Computed values

When the (110) surface of Pd6Cd2H (No. 225) is calculated with r²SCAN, the E_surf is 1.38 J/m2.
When K2PdC2 (No. 164) is calculated with r²SCAN, the theoretical band gap is 1.58 eV. When it is measured, the optical gap is 2.55 eV (at the absorption edge's inflection point, at an unstated temperature, by diffuse reflectance, on a powder).
We ran r²SCAN on SrNi4Cu8 (No. 139) and found that its D_calc is 8.23 g/cc, its decomposition energy ΔE_d (compound minus competing phases) is 53 meV atom⁻¹, its cohesive energy E_c is 3.95 eV/atom and its total density of states (TDOS) at E_F is 0.52 per eV per atom.
We ran r²SCAN on the (112) surface of NbVP (No. 62) and found that its E_surf is 2.07 J/m2.
We ran r²SCAN on FeZrSbO6 (No. 14) (remark: without LO-TO splitting) and found that its top zone-centre optical mode is 763 1/cm.
We ran r²SCAN on GdTiO3 (No. 62) and found that its magnetic moment is 1.20 μB per atom. As measured, GdTiO3 (Pnma) has a saturation moment per atom of 1.16 μB (at high field, magnetization).
We ran r²SCAN on copper aluminium ditelluride (CuAlTe2) (No. 122) and found that its D_calc is 5.24 g/cc, its decomposition energy ΔE_d (compound minus competing phases) is -35 meV atom⁻¹ and its cohesive energy E_c is 3.43 eV/atom. In experiments on it, the density is 5.5 g/cm³ (chalcopyrite).
When B20 cobalt monosilicide (No. 198) is calculated with PBEsol, at 300 K with vibrations, the PBEsol volume at 300 K including vibrational effects is 10.66 Å3/atom.
When Cu2GaBS4 (No. 82) is calculated with HSE06, of the electrons alone, at long wavelengths, the double refraction is 0.013 and the optical index n is 2.551.
When Ba2Cu3Sn5 (No. 72) is calculated with r²SCAN, the hyperbolic window width ΔE is 0.00 eV, the chroma C* is 2, the lightness L* is 79, the a* is -2, the CIELAB yellow-blue coordinate b* is 1 and the lowest plasma energy ħω_p over all polarisations is 3.12 eV.
We ran r²SCAN on the (112) surface of Ca2LaAgF8 (No. 139) and found that its E_vac − E_VBM is 6.12 eV.
When the (001) surface of Ni3Bi2S2 (No. 12) (treated as non-magnetic) is calculated with r2SCAN+rVV10, the work function is 4.50 eV.